crystal; symmetry; system; observed; method; remark; result
Sr and Hf co-doped wurtzite AlN (12.5% and 12.5% of cation sites, respectively); -; 0 GPa, Al36Sr6Hf6N48 quasirandom supercell, single configuration; -; LDA; not checked against measurements; "a-axis lattice constant 3.250 Å; c 5.115 Å"
In2O3; Ia-3; bixbyite-type structure; a = 10.121 Å (cubic bixbyite, single crystal, melt-grown); r²SCAN; -; cell parameter a 10.159 Å
MoB-type tungsten monoboride; -; -; a = 3.115, c = 16.93 Å (diffraction); r²SCAN; -; "cell parameter a 3.1287 Å; lattice constant c 16.8977 Å"
wurtzite Zn0.67Mg0.33O with Ga on 8.33% of the cation sites and compensating vacancies on 4.17% of the cation sites; -; stress-free, one quasi-random Zn26Mg16Ga4O48 cell; -; r²SCAN+rVV10; not checked against measurements; "a-axis lattice constant 3.244 Å; c 5.089 Å"
polar o-HfO2 co-doped with cation-site Al (6.25%) and anion-site H (3.12%); -; 0 GPa, Hf30Al2O62H2 quasirandom supercell, single configuration; -; r²SCAN; not checked against measurements; "a-axis lattice constant 5.249 Å; lattice parameter b 5.002 Å; c 5.022 Å"
layered hexagonal AlN alloyed with Ca and Zr (8.33% and 8.33% of the cation sublattice, respectively), flat layers imposed; -; epitaxial constraint: wurtzite-phase (0001), biaxial strain +2%, single quasirandom configuration, Al40Ca4Zr4N48; -; r²SCAN+rVV10; not checked against measurements; "a-axis lattice constant 3.271 Å; c 4.453 Å"
perovskite BaZrO3 supercell of 8 formula units with 1 Zr replaced by Mg and another 2 by Ta; -; most stable configuration found, fully relaxed, P4/mmm symmetry, pseudocubic a ≤ b ≤ c; -; r²SCAN+rVV10; "not checked against measurements; its symmetry isn't settled"; "a-axis lattice constant 4.142 Å; b 4.161 Å; lattice constant c 4.161 Å; V per formula unit 71.71 Å³; average M–X–M angle between connected octahedra 180.0 deg"
(Nd, Al) co-substituted perovskite CaTiO3 (6 Nd on Ca sites and 6 Al on Ti sites per 8 formula units); -; single SQS, zero stress, space group Pm, pseudocubic axes a ≤ b ≤ c; -; r²SCAN+rVV10; not checked against measurements; "a-axis lattice constant 3.760 Å; b 3.770 Å; lattice constant c 3.775 Å; V per formula unit 53.51 Å³; average M–X–M angle between connected octahedra 162.5 deg; largest departure of a unit-cell angle from 90° 0.2 deg"
B3-type GaN with cation-site occupancies of 8.33% Be and 8.33% Ge; -; 0 GPa, Ga40Be4Ge4N48 quasirandom supercell, single configuration; -; LDA; not checked against measurements; a-axis lattice constant 4.411 Å
B3-type ZnO with cation-site occupancies of 8.33% Na and 8.33% Sc; -; 0 GPa, Zn40Na4Sc4O48 quasirandom supercell, single configuration; -; LDA; not checked against measurements; a-axis lattice constant 4.542 Å
zinc blende AlN with Zn on 16.7% of the cation sites and Ge on 16.7% of the cation sites; -; stress-free, one quasi-random Al32Zn8Ge8N48 cell; -; r²SCAN+rVV10; not checked against measurements; a-axis lattice constant 4.408 Å
polar orthorhombic (Pca21) Hf0.5Zr0.5O2 with Gd on 12.5% of the cation sites, Si on 6.25% of the cation sites and compensating vacancies on 3.12% of the O sites; -; stress-free, one quasi-random Hf13Zr13Gd4Si2O62 cell; -; HSE06; "not checked against measurements; the polar phase is strongly distorted; a more distorted form of the stress-free polar phase is lower"; "a-axis lattice constant 5.265 Å; lattice parameter b 5.094 Å; c 5.124 Å"
(Na, Ta) co-substituted perovskite SrTiO3 (2 Na on Sr sites and 2 Ta on Ti sites per 8 formula units); -; Cm structure, one quasi-random supercell, no external stress, pseudo-cubic axes a, b, c from shortest to longest; -; LDA; not checked against measurements; "a-axis lattice constant 3.852 Å; b 3.872 Å; lattice constant c 3.872 Å; V per formula unit 57.76 Å³; average M–X–M angle between connected octahedra 166.5 deg; largest departure of a unit-cell angle from 90° 0.2 deg"
polar orthorhombic (Pca21) HfO2 with Ba on 3.12% of the cation sites and Mo on 3.12% of the cation sites; -; 0 GPa, Hf30BaMoO64 quasirandom supercell, single configuration; -; LDA; not checked against measurements; "a-axis lattice constant 5.201 Å; lattice parameter b 5.003 Å; c 5.024 Å"
BeO:Mg (8.33 cat%), layered hexagonal structure with the layers fixed flat; -; 0 GPa, Be44Mg4O48 quasirandom supercell, single configuration; -; r²SCAN; not checked against measurements; "a-axis lattice constant 2.739 Å; c 5.132 Å"
perovskite CaTiO3 with 1 substitutional In_Ti and 1 interstitial H in 8 formula units; -; most stable configuration found, fully relaxed, P1 symmetry, pseudocubic a ≤ b ≤ c; -; r²SCAN+rVV10; not checked against measurements; "a-axis lattice constant 3.833 Å; b 3.856 Å; lattice constant c 3.864 Å; V per formula unit 57.09 Å³; average M–X–M angle between connected octahedra 151.3 deg; largest departure of a unit-cell angle from 90° 1.6 deg"
zinc blende ZnO doped with Si on 4.17% of cation sites, charge-compensated by cation vacancies on 4.17% of cation sites; -; 0 GPa, Zn44Si2O48 quasirandom supercell, single configuration; -; r²SCAN+rVV10; not checked against measurements; a-axis lattice constant 4.523 Å
layered hexagonal (held flat) AlN with Ca on 25% of the cation sites and Sn on 25% of the cation sites; -; stress-free, one quasi-random Al24Ca12Sn12N48 cell; -; r²SCAN; not checked against measurements; "a-axis lattice constant 3.572 Å; c 4.538 Å"
KNbO3 with the perovskite structure; -; coherently strained (110) film, biaxial ε_∥ = 0%, R3m symmetry, referred to pseudocubic axes with b ≥ a; -; LDA; "not checked against measurements; one mode may be slightly unstable"; "a-axis lattice constant 3.965 Å; b 3.965 Å; lattice constant c 3.964 Å; V per formula unit 62.31 Å³; average M–X–M angle between connected octahedra 173.4 deg"
zb-BeO:Zn with Zn on 41.7% of cation sites; -; 0 GPa, Be28Zn20O48 quasirandom supercell, single configuration; -; LDA; not checked against measurements; a-axis lattice constant 4.063 Å
rs-ZnO with 25 cation% Mn; -; 0 GPa, Zn36Mn12O48 quasirandom supercell, single configuration; -; GGA-PBEsol; not checked against measurements; a-axis lattice constant 4.303 Å
ZrO2:Sc (Pca2₁, 12.5% cation-site substitution, 3.12% of O sites vacant for charge balance); -; (001)-oriented film at -2% biaxial strain, single Zr28Sc4O62 special quasirandom structure; -; GGA-PBEsol; "not checked against measurements; the polar phase is strongly distorted"; "a-axis lattice constant 5.114 Å; lattice parameter b 4.952 Å; c 5.151 Å"
layered hexagonal (held flat) AlN with Be on 25% of the cation sites and Si on 25% of the cation sites; -; stress-free, one quasi-random Al24Be12Si12N48 cell; -; r²SCAN+rVV10; not checked against measurements; "a-axis lattice constant 3.144 Å; c 4.206 Å"
perovskite CaTiO3 supercell of 8 formula units with 1 Ca replaced by Bi and another 1 by Na; -; configuration: lowest-energy found, stress: none, space group: Pm, axes: pseudocubic (a ≤ b ≤ c); -; LDA; not checked against measurements; "a-axis lattice constant 3.768 Å; b 3.776 Å; lattice constant c 3.787 Å; V per formula unit 53.87 Å³"